Calculations on cuprite-type silver oxide with GGA-PBE yield a lowest ω_opt(Γ) (< 0 if imaginary) of 45.08 cm-1.

Measurements on unstrained MgS (Fm-3m) find a highest zone-centre phonon of 240 cm⁻¹ (infrared spectroscopy). With GGA-PBE, we obtain for magnesium sulfide (MgS) (Fm-3m) (in the MgSe lattice) (remark: without LO-TO splitting) a maximum zone-center phonon frequency (no LO-TO splitting) of 105 cm-1.

With GGA-PBEsol, we obtain for a sheet of SnGe5S3Se3 (remark: doubtful: the k-points may have missed a band edge, or a crossing of bands) an electron affinity of 3.40 eV.

With MACE-MPA-0 (machine-learned potential), we obtain for FeAu2Ni4 (R-3m) a Hill shear modulus of 56.26 GPa, a modulus of elasticity (Hill average) of 151.7 GPa, an elastic constant C11 of 265.5 GPa, an elastic constant C12 of 145.9 GPa, an elastic constant C13 of 107.6 GPa and an elastic constant C33 of 250.8 GPa.

With LDA, we obtain for titanium orthosilicate (TiSiO4) (P2) ((010) plane strained biaxially by +3%) (remark: doubtful) a CBM effective mass of 6.00 m0.

With GGA-PBE, we obtain for GaAlSb2 (R3m) a mean atomic volume of 30.0 A^3/atom.

With LDA, we obtain for antimony (Sb) (Pm-3m) (at p = 1 GPa) an electronic density of states near the Fermi level (within about 0.2 eV) of 0.498 states/eV per atom and a mean magnitude of the group velocity on the Fermi surface of 15.72 10⁵ m/s.

Calculations on ScSnSe2I (I-4m2) (+1% axial strain in the [001] direction) with GGA-PBE yield a length of lattice vector a of 4.477 angstrom, a lattice parameter c of 17.12 angstrom, a theoretical density of 4.341 g/cm^3, an average distance from each atom to its closest neighbor of 2.787 angstrom, a d_min(Sc–first shell) of 2.611 angstrom and a first-shell Sc bond distance (max.) of 2.611 angstrom.